{"compound": "Heusler Co2ZrSn", "space_group": "Fm-3m", "measured": "volume 15.13 Å³/atom (diffraction)", "method": "r2SCAN", "volume [Å³/atom]": 15.3}
{"compound": "K3InP2", "space_group": "Ibam", "system": "(010) face", "method": "r2SCAN", "E_vac − E_VBM [eV]": 2.30}
{"compound": "Sr2ZnN2", "space_group": "I4/mmm", "method": "r2SCAN", "Fröhlich polaron coupling constant α_e of conduction-band electrons": 1.33, "large electron polaron binding energy [meV]": 61.1, "phonon-renormalised electron mass (Fröhlich polaron) [m0]": 0.481, "dimensionless Fröhlich parameter α (holes)": 2.16, "large-polaron binding energy E_p (holes) [meV]": 103.8, "Fröhlich polaron mass for holes [m0]": 2.134}
{"compound": "Ge(CH5PO3N2)3(HPO3)(NH2)2", "space_group": "P1", "method": "HSE06+D3", "volume [Å³/atom]": 9.7}
{"compound": "BiScO4", "space_group": "I4_1md", "method": "r2SCAN", "elastic shear modulus [GPa]": 75, "modulus of elasticity in tension [GPa]": 196}
{"compound": "MgZnSn2As4", "space_group": "I-4", "method": "G0W0 from r2SCAN (with r2SCAN's spin-orbit coupling added)", "computed spin-orbit-corrected G0W0 minimum direct gap [eV]": 0.95, "computed E_g,dir − E_g (G0W0+SOC) [eV]": 0.00}
{"compound": "K2SnS2", "space_group": "P21/c", "method": "r2SCAN+rVV10", "formation energy [eV/atom]": -1.08}
{"compound": "Tl2CoF4", "space_group": "I4/mmm", "system": "(001) face", "method": "RPBE", "remark": "relaxed again to a c axis 12% longer than its try's", "energy of nitrogen adsorption with the revised Perdew–Burke–Ernzerhof (RPBE) functional [eV]": 5.00}
{"compound": "Zr6CN2", "space_group": "P4_2/mnm", "method": "r2SCAN", "ρ [g/cm³]": 6.58, "E_compound − E_competing phases [meV atom⁻¹]": 19, "atomization energy per atom [eV/atom]": 6.86, "density of states at the Fermi level [per eV per atom]": 0.48}
{"compound": "Hf2CN", "space_group": "R-3m", "system": "(10-14) face", "method": "the study of adsorption in HSE06+D4 (starting from r2SCAN's structures)", "energy of adsorption of oxygen from D4-corrected HSE06 [eV]": 0.09}
{"compound": "Sr16Sc15GaO40", "space_group": "Cm", "method": "HSE06", "computed lowest direct bandgap [eV]": 5.52, "computed electronic band gap E_g with SOC included [eV]": 5.40}
{"compound": "tetragonal TiIr", "system": "(212) face", "method": "r2SCAN", "E_vac − E_F [eV]": 4.03}
{"compound": "aragonite CaCO3", "space_group": "Pnma", "system": "(101) surface", "measured": "CaCO3 (R-3c): surface energy 0.23 J/m² (single crystal, (101) face, low temperature, cleavage)", "method": "r2SCAN+rVV10", "E_surf [J m-2]": 0.72}
{"compound": "UZrC2", "space_group": "R-3m", "system": "N_i", "method": "r2SCAN", "partial atomic volume of a single added N atom [Å^3]": 6.4, "change in the cell's net magnetic moment due to a single nitrogen interstitial [μB]": 3.31}
{"compound": "La3Fe5O12 garnet", "method": "r2SCAN+U", "net magnetic moment μ [Bohr magnetons per atom]": 0.25}
{"compound": "Nb5Si3B", "space_group": "P6_3/mcm", "system": "(10-12) face", "method": "r2SCAN", "E_surf [J m-2]": 2.38}
{"compound": "columbite-type zinc metavanadate", "system": "(010) face", "method": "r2SCAN+rVV10", "E_vac − E_CBM (semilocal DFT) [eV]": 6.23, "ionization energy (IE) calculated with a semilocal XC functional [eV]": 8.67}
{"compound": "LaNi4Pt", "space_group": "Cmmm", "system": "(010) face", "method": "r2SCAN", "E_surf [J m-2]": 1.75}
{"compound": "FeNi2", "space_group": "I4_1/amd", "system": "(001) face", "method": "r2SCAN", "E_surf [J m-2]": 2.44}
{"compound": "Na2Nb5O9", "space_group": "P4/mmm", "system": "no spin", "method": "r2SCAN+rVV10", "volume [Å³/atom]": 12.6}
{"compound": "K2SmF5", "space_group": "Pnma", "method": "r2SCAN", "hole polaron level above the VBM [eV]": 4.61, "energy gain upon hole self-trapping [eV]": 1.89, "hole polaron hopping barrier [eV]": 0.429}
{"compound": "orthorhombic Y3Ge5", "system": "dilute Ta dopant", "method": "r2SCAN", "dilute heat of solution of Ta [eV]": 0.96, "Ta solution enthalpy at saturation [eV]": 1.70, "volume change per Ta solute atom [Å^3]": -14.3}
{"compound": "CsCuSe4", "space_group": "P2_12_12_1", "method": "r2SCAN+rVV10", "net magnetic moment μ [Bohr magnetons per atom]": 0.00}
{"compound": "SrGa2O4 (strontium gallate)", "space_group": "P2_1/c", "method": "r2SCAN (on a learned potential's structures, which DFT didn't relax again where its forces were small, with any size correction from that potential's own relaxations)", "remark": "here with no correction for the supercell's size", "activation barrier for interstitial hydrogen migration in three dimensions [eV]": 0.888}